Compound & Space group & Functional & Remark & Result & measured \\
\hline
AlMg$_{2}$CuS$_{4}$ & I$\bar{4}$2m, tetragonal & DFT (r2SCAN) & - & BTE-calculated LTC along the a axis at 300 K using r2SCAN 6.04 W/(m K); lattice contribution to the thermal conductivity along b at 300 K (Boltzmann transport, r2SCAN meta-GGA) 6.04 W/(m K); lattice thermal conductivity κ$_{L}$ in the c direction at 300 K from the phonon BTE with the r2SCAN functional 6.19 W/(m K); phonon MFP at 50% of cumulative κ$_{L}$ at 300 K from the Boltzmann transport equation with r2SCAN 107.1 nm; Tr(κ$_{L}$)/3 of the isotopically pure material at 300 K (BTE, r2SCAN functional) 6.15 W/(m K); proportion of heat-carrying phonon scattering due to four-phonon interactions in an r2SCAN BTE calculation at 300 K 13.6 % & - \\
phenakite-type beryllium phosphorus nitride & - & DFT (r2SCAN) & - & BTE-calculated LTC along the a axis at 300 K using r2SCAN 79.39 W/(m K); lattice contribution to the thermal conductivity along b at 300 K (Boltzmann transport, r2SCAN meta-GGA) 79.39 W/(m K); lattice thermal conductivity κ$_{L}$ in the c direction at 300 K from the phonon BTE with the r2SCAN functional 124.59 W/(m K); phonon MFP at 50% of cumulative κ$_{L}$ at 300 K from the Boltzmann transport equation with r2SCAN 427.8 nm; Tr(κ$_{L}$)/3 of the isotopically pure material at 300 K (BTE, r2SCAN functional) 94.57 W/(m K); proportion of heat-carrying phonon scattering due to four-phonon interactions in an r2SCAN BTE calculation at 300 K 1.4 % & - \\
sodium zinc orthosilicate & Pc, monoclinic & DFT (r2SCAN) & - & BTE-calculated LTC along the a axis at 300 K using r2SCAN 5.11 W/(m K); lattice contribution to the thermal conductivity along b at 300 K (Boltzmann transport, r2SCAN meta-GGA) 4.21 W/(m K); lattice thermal conductivity κ$_{L}$ in the c direction at 300 K from the phonon BTE with the r2SCAN functional 5.76 W/(m K); phonon MFP at 50% of cumulative κ$_{L}$ at 300 K from the Boltzmann transport equation with r2SCAN 56.6 nm; Tr(κ$_{L}$)/3 of the isotopically pure material at 300 K (BTE, r2SCAN functional) 5.31 W/(m K); proportion of heat-carrying phonon scattering due to four-phonon interactions in an r2SCAN BTE calculation at 300 K 10.8 % & - \\
Zn$_{2}$Ba$_{2}$Sb$_{2}$O & P6$_{3}$/mmc, hexagonal & r2SCAN+rVV10 & - & BTE-calculated LTC along the a axis at 300 K using r2SCAN 3.62 W/(m K); lattice contribution to the thermal conductivity along b at 300 K (Boltzmann transport, r2SCAN meta-GGA) 3.62 W/(m K); lattice thermal conductivity κ$_{L}$ in the c direction at 300 K from the phonon BTE with the r2SCAN functional 2.79 W/(m K); phonon MFP at 50% of cumulative κ$_{L}$ at 300 K from the Boltzmann transport equation with r2SCAN 20.7 nm; Tr(κ$_{L}$)/3 of the isotopically pure material at 300 K (BTE, r2SCAN functional) 3.39 W/(m K); proportion of heat-carrying phonon scattering due to four-phonon interactions in an r2SCAN BTE calculation at 300 K 6.8 % & - \\
Cu2InAlS4 & I-42m & DFT (r2SCAN) & - & BTE-calculated LTC along the a axis at 300 K using r2SCAN 7.15 W/(m K); lattice contribution to the thermal conductivity along b at 300 K (Boltzmann transport, r2SCAN meta-GGA) 7.15 W/(m K); lattice thermal conductivity κ$_{L}$ in the c direction at 300 K from the phonon BTE with the r2SCAN functional 6.03 W/(m K); phonon MFP at 50% of cumulative κ$_{L}$ at 300 K from the Boltzmann transport equation with r2SCAN 219.3 nm; Tr(κ$_{L}$)/3 of the isotopically pure material at 300 K (BTE, r2SCAN functional) 6.80 W/(m K); proportion of heat-carrying phonon scattering due to four-phonon interactions in an r2SCAN BTE calculation at 300 K 15.9 % & - \\
CrTiVS4 & Cm & DFT (r2SCAN) & without scattering by spins & BTE-calculated LTC along the a axis at 300 K using r2SCAN 7.53 W/(m K); lattice contribution to the thermal conductivity along b at 300 K (Boltzmann transport, r2SCAN meta-GGA) 10.30 W/(m K); lattice thermal conductivity κ$_{L}$ in the c direction at 300 K from the phonon BTE with the r2SCAN functional 8.59 W/(m K); Tr(κ$_{L}$)/3 of the isotopically pure material at 300 K (BTE, r2SCAN functional) 9.02 W/(m K); LTC in the direction of easiest heat flow at 300 K from the phonon Boltzmann equation at the r2SCAN level 10.30 W/(m K) & - \\
Na$_{2}$CsAsO$_{4}$ & I$\bar{4}$2m, tetragonal & r2SCAN+rVV10 & - & BTE-calculated LTC along the a axis at 300 K using r2SCAN 1.83 W/(m K); lattice contribution to the thermal conductivity along b at 300 K (Boltzmann transport, r2SCAN meta-GGA) 1.83 W/(m K); lattice thermal conductivity κ$_{L}$ in the c direction at 300 K from the phonon BTE with the r2SCAN functional 1.49 W/(m K); phonon MFP at 50% of cumulative κ$_{L}$ at 300 K from the Boltzmann transport equation with r2SCAN 8.0 nm; Tr(κ$_{L}$)/3 of the isotopically pure material at 300 K (BTE, r2SCAN functional) 1.71 W/(m K); proportion of heat-carrying phonon scattering due to four-phonon interactions in an r2SCAN BTE calculation at 300 K 15.0 % & - \\
Zn$_{3}$CdTe$_{4}$ & P$\bar{4}$3m, cubic & r2SCAN+rVV10 & - & BTE-calculated LTC along the a axis at 300 K using r2SCAN 7.75 W/(m K); lattice contribution to the thermal conductivity along b at 300 K (Boltzmann transport, r2SCAN meta-GGA) 7.75 W/(m K); lattice thermal conductivity κ$_{L}$ in the c direction at 300 K from the phonon BTE with the r2SCAN functional 7.75 W/(m K); phonon MFP at 50% of cumulative κ$_{L}$ at 300 K from the Boltzmann transport equation with r2SCAN 158.0 nm; Tr(κ$_{L}$)/3 of the isotopically pure material at 300 K (BTE, r2SCAN functional) 7.93 W/(m K); proportion of heat-carrying phonon scattering due to four-phonon interactions in an r2SCAN BTE calculation at 300 K 22.1 % & - \\
Ga$_{2}$SiS & I$\bar{4}$2d, tetragonal & DFT (r2SCAN) & - & BTE-calculated LTC along the a axis at 300 K using r2SCAN 12.95 W/(m K); lattice contribution to the thermal conductivity along b at 300 K (Boltzmann transport, r2SCAN meta-GGA) 12.95 W/(m K); lattice thermal conductivity κ$_{L}$ in the c direction at 300 K from the phonon BTE with the r2SCAN functional 13.41 W/(m K); phonon MFP at 50% of cumulative κ$_{L}$ at 300 K from the Boltzmann transport equation with r2SCAN 180.1 nm; Tr(κ$_{L}$)/3 of the isotopically pure material at 300 K (BTE, r2SCAN functional) 13.29 W/(m K); proportion of heat-carrying phonon scattering due to four-phonon interactions in an r2SCAN BTE calculation at 300 K 9.0 % & - \\
ZnHgS$_{2}$ & R3m, rhombohedral & r2SCAN+rVV10 & - & BTE-calculated LTC along the a axis at 300 K using r2SCAN 1.83 W/(m K); lattice contribution to the thermal conductivity along b at 300 K (Boltzmann transport, r2SCAN meta-GGA) 1.83 W/(m K); lattice thermal conductivity κ$_{L}$ in the c direction at 300 K from the phonon BTE with the r2SCAN functional 0.85 W/(m K); phonon MFP at 50% of cumulative κ$_{L}$ at 300 K from the Boltzmann transport equation with r2SCAN 6.9 nm; Tr(κ$_{L}$)/3 of the isotopically pure material at 300 K (BTE, r2SCAN functional) 1.53 W/(m K); proportion of heat-carrying phonon scattering due to four-phonon interactions in an r2SCAN BTE calculation at 300 K 33.0 % & - \\
tetragonal zircon bismuth vanadate & - & DFT (r2SCAN) & - & BTE-calculated LTC along the a axis at 300 K using r2SCAN 1.57 W/(m K); lattice contribution to the thermal conductivity along b at 300 K (Boltzmann transport, r2SCAN meta-GGA) 1.57 W/(m K); lattice thermal conductivity κ$_{L}$ in the c direction at 300 K from the phonon BTE with the r2SCAN functional 2.48 W/(m K); phonon MFP at 50% of cumulative κ$_{L}$ at 300 K from the Boltzmann transport equation with r2SCAN 3.9 nm; Tr(κ$_{L}$)/3 of the isotopically pure material at 300 K (BTE, r2SCAN functional) 1.88 W/(m K); proportion of heat-carrying phonon scattering due to four-phonon interactions in an r2SCAN BTE calculation at 300 K 19.0 % & BiVO4 (C2/c): thermal conductivity 1.74 W/(m K) (polycrystal, 96% dense, 295 K, laser flash diffusivity with DSC heat capacity) \\
BaSr$_{2}$OsO$_{8}$ & P2/m, monoclinic & DFT (r2SCAN) & - & BTE-calculated LTC along the a axis at 300 K using r2SCAN 2.59 W/(m K); lattice contribution to the thermal conductivity along b at 300 K (Boltzmann transport, r2SCAN meta-GGA) 3.48 W/(m K); lattice thermal conductivity κ$_{L}$ in the c direction at 300 K from the phonon BTE with the r2SCAN functional 2.36 W/(m K); phonon MFP at 50% of cumulative κ$_{L}$ at 300 K from the Boltzmann transport equation with r2SCAN 10.4 nm; Tr(κ$_{L}$)/3 of the isotopically pure material at 300 K (BTE, r2SCAN functional) 2.84 W/(m K); proportion of heat-carrying phonon scattering due to four-phonon interactions in an r2SCAN BTE calculation at 300 K 8.0 % & - \\
GaSbO$_{3}$ & P2$_{1}$/c, monoclinic & DFT (r2SCAN) & - & BTE-calculated LTC along the a axis at 300 K using r2SCAN 5.00 W/(m K); lattice contribution to the thermal conductivity along b at 300 K (Boltzmann transport, r2SCAN meta-GGA) 4.90 W/(m K); lattice thermal conductivity κ$_{L}$ in the c direction at 300 K from the phonon BTE with the r2SCAN functional 3.66 W/(m K); phonon MFP at 50% of cumulative κ$_{L}$ at 300 K from the Boltzmann transport equation with r2SCAN 37.4 nm; Tr(κ$_{L}$)/3 of the isotopically pure material at 300 K (BTE, r2SCAN functional) 4.54 W/(m K); proportion of heat-carrying phonon scattering due to four-phonon interactions in an r2SCAN BTE calculation at 300 K 6.9 % & - \\
monoclinic Gd2O3 & C2/m & DFT (r2SCAN) & without scattering by spins & BTE-calculated LTC along the a axis at 300 K using r2SCAN 3.03 W/(m K); lattice contribution to the thermal conductivity along b at 300 K (Boltzmann transport, r2SCAN meta-GGA) 3.20 W/(m K); lattice thermal conductivity κ$_{L}$ in the c direction at 300 K from the phonon BTE with the r2SCAN functional 2.44 W/(m K); Tr(κ$_{L}$)/3 of the isotopically pure material at 300 K (BTE, r2SCAN functional) 2.90 W/(m K); LTC in the direction of easiest heat flow at 300 K from the phonon Boltzmann equation at the r2SCAN level 3.20 W/(m K) & Gd2O3 (Ia-3): thermal conductivity 0.1 W/(cm K) \\
Be$_{3}$ZnSe$_{4}$ & R3m, rhombohedral & DFT (r2SCAN) & - & BTE-calculated LTC along the a axis at 300 K using r2SCAN 31.80 W/(m K); lattice contribution to the thermal conductivity along b at 300 K (Boltzmann transport, r2SCAN meta-GGA) 31.80 W/(m K); lattice thermal conductivity κ$_{L}$ in the c direction at 300 K from the phonon BTE with the r2SCAN functional 18.05 W/(m K); phonon MFP at 50% of cumulative κ$_{L}$ at 300 K from the Boltzmann transport equation with r2SCAN 99.5 nm; Tr(κ$_{L}$)/3 of the isotopically pure material at 300 K (BTE, r2SCAN functional) 32.14 W/(m K); proportion of heat-carrying phonon scattering due to four-phonon interactions in an r2SCAN BTE calculation at 300 K 9.0 % & - \\
arsenic pentoxide & P2$_{1}$2$_{1}$2$_{1}$, orthorhombic & r2SCAN+rVV10 & - & BTE-calculated LTC along the a axis at 300 K using r2SCAN 9.44 W/(m K); lattice contribution to the thermal conductivity along b at 300 K (Boltzmann transport, r2SCAN meta-GGA) 2.43 W/(m K); lattice thermal conductivity κ$_{L}$ in the c direction at 300 K from the phonon BTE with the r2SCAN functional 3.32 W/(m K); phonon MFP at 50% of cumulative κ$_{L}$ at 300 K from the Boltzmann transport equation with r2SCAN 21.2 nm; Tr(κ$_{L}$)/3 of the isotopically pure material at 300 K (BTE, r2SCAN functional) 5.09 W/(m K); proportion of heat-carrying phonon scattering due to four-phonon interactions in an r2SCAN BTE calculation at 300 K 15.2 % & - \\
kyanite (Al$_{2}$SiO$_{5}$) & - & DFT (r2SCAN) & - & BTE-calculated LTC along the a axis at 300 K using r2SCAN 24.40 W/(m K); lattice contribution to the thermal conductivity along b at 300 K (Boltzmann transport, r2SCAN meta-GGA) 21.96 W/(m K); lattice thermal conductivity κ$_{L}$ in the c direction at 300 K from the phonon BTE with the r2SCAN functional 24.09 W/(m K); phonon MFP at 50% of cumulative κ$_{L}$ at 300 K from the Boltzmann transport equation with r2SCAN 85.5 nm; Tr(κ$_{L}$)/3 of the isotopically pure material at 300 K (BTE, r2SCAN functional) 23.47 W/(m K); proportion of heat-carrying phonon scattering due to four-phonon interactions in an r2SCAN BTE calculation at 300 K 2.2 % & thermal conductivity 17.4 W/(m K) (kyanite, polycrystal, 298 K), thermal conductivity 14.2 W/(m K) (kyanite, polycrystal, 298 K) \\
InSmS$_{3}$ & Pmc2$_{1}$, orthorhombic & DFT (r2SCAN) & - & BTE-calculated LTC along the a axis at 300 K using r2SCAN 4.00 W/(m K); lattice contribution to the thermal conductivity along b at 300 K (Boltzmann transport, r2SCAN meta-GGA) 1.72 W/(m K); lattice thermal conductivity κ$_{L}$ in the c direction at 300 K from the phonon BTE with the r2SCAN functional 2.97 W/(m K); phonon MFP at 50% of cumulative κ$_{L}$ at 300 K from the Boltzmann transport equation with r2SCAN 36.4 nm; Tr(κ$_{L}$)/3 of the isotopically pure material at 300 K (BTE, r2SCAN functional) 2.92 W/(m K); proportion of heat-carrying phonon scattering due to four-phonon interactions in an r2SCAN BTE calculation at 300 K 6.5 % & - \\
chalcopyrite copper gallium diselenide & I$\bar{4}$2d, tetragonal & DFT (r2SCAN) & - & BTE-calculated LTC along the a axis at 300 K using r2SCAN 8.05 W/(m K); lattice contribution to the thermal conductivity along b at 300 K (Boltzmann transport, r2SCAN meta-GGA) 8.05 W/(m K); lattice thermal conductivity κ$_{L}$ in the c direction at 300 K from the phonon BTE with the r2SCAN functional 8.83 W/(m K); phonon MFP at 50% of cumulative κ$_{L}$ at 300 K from the Boltzmann transport equation with r2SCAN 292.6 nm; Tr(κ$_{L}$)/3 of the isotopically pure material at 300 K (BTE, r2SCAN functional) 8.38 W/(m K); proportion of heat-carrying phonon scattering due to four-phonon interactions in an r2SCAN BTE calculation at 300 K 15.3 % & - \\
Ga4GeBi2Te & I-42m & r2SCAN+rVV10 & without scattering by electrons; metallic, and in good metals electrons carry most of the heat; the lattice part leaves out scattering by electrons, so may be too high & BTE-calculated LTC along the a axis at 300 K using r2SCAN 8.20 W/(m K); lattice contribution to the thermal conductivity along b at 300 K (Boltzmann transport, r2SCAN meta-GGA) 8.20 W/(m K); lattice thermal conductivity κ$_{L}$ in the c direction at 300 K from the phonon BTE with the r2SCAN functional 6.93 W/(m K); Tr(κ$_{L}$)/3 of the isotopically pure material at 300 K (BTE, r2SCAN functional) 7.84 W/(m K); LTC in the direction of easiest heat flow at 300 K from the phonon Boltzmann equation at the r2SCAN level 8.20 W/(m K) & - \\
CdCu$_{2}$GeTeS$_{3}$ & Cm, monoclinic & DFT (r2SCAN) & - & BTE-calculated LTC along the a axis at 300 K using r2SCAN 3.72 W/(m K); lattice contribution to the thermal conductivity along b at 300 K (Boltzmann transport, r2SCAN meta-GGA) 3.65 W/(m K); lattice thermal conductivity κ$_{L}$ in the c direction at 300 K from the phonon BTE with the r2SCAN functional 3.31 W/(m K); phonon MFP at 50% of cumulative κ$_{L}$ at 300 K from the Boltzmann transport equation with r2SCAN 130.4 nm; Tr(κ$_{L}$)/3 of the isotopically pure material at 300 K (BTE, r2SCAN functional) 3.56 W/(m K); r2SCAN four-phonon scattering fraction for heat-carrying modes at 300 K 15.2 % & - \\
Ir$_{2}$YO$_{6}$ & P$\bar{3}$1m, trigonal & DFT (r2SCAN) & without scattering by spins & BTE-calculated LTC along the a axis at 300 K using r2SCAN 11.29 W/(m K); lattice contribution to the thermal conductivity along b at 300 K (Boltzmann transport, r2SCAN meta-GGA) 11.29 W/(m K); lattice thermal conductivity κ$_{L}$ in the c direction at 300 K from the phonon BTE with the r2SCAN functional 7.09 W/(m K); Tr(κ$_{L}$)/3 of the isotopically pure material at 300 K (BTE, r2SCAN functional) 9.92 W/(m K); LTC in the direction of easiest heat flow at 300 K from the phonon Boltzmann equation at the r2SCAN level 11.29 W/(m K) & - \\
ThK$_{2}$S$_{3}$ & C2/m, monoclinic & r2SCAN+rVV10 & - & BTE-calculated LTC along the a axis at 300 K using r2SCAN 2.67 W/(m K); lattice contribution to the thermal conductivity along b at 300 K (Boltzmann transport, r2SCAN meta-GGA) 2.14 W/(m K); lattice thermal conductivity κ$_{L}$ in the c direction at 300 K from the phonon BTE with the r2SCAN functional 1.68 W/(m K); phonon MFP at 50% of cumulative κ$_{L}$ at 300 K from the Boltzmann transport equation with r2SCAN 27.4 nm; Tr(κ$_{L}$)/3 of the isotopically pure material at 300 K (BTE, r2SCAN functional) 2.12 W/(m K); proportion of heat-carrying phonon scattering due to four-phonon interactions in an r2SCAN BTE calculation at 300 K 8.8 % & - \\
InLa$_{3}$O$_{6}$ & Cmc2$_{1}$, orthorhombic & DFT (r2SCAN) & - & BTE-calculated LTC along the a axis at 300 K using r2SCAN 3.00 W/(m K); lattice contribution to the thermal conductivity along b at 300 K (Boltzmann transport, r2SCAN meta-GGA) 2.64 W/(m K); lattice thermal conductivity κ$_{L}$ in the c direction at 300 K from the phonon BTE with the r2SCAN functional 3.87 W/(m K); phonon MFP at 50% of cumulative κ$_{L}$ at 300 K from the Boltzmann transport equation with r2SCAN 43.6 nm; Tr(κ$_{L}$)/3 of the isotopically pure material at 300 K (BTE, r2SCAN functional) 3.17 W/(m K); proportion of heat-carrying phonon scattering due to four-phonon interactions in an r2SCAN BTE calculation at 300 K 6.8 % & - \\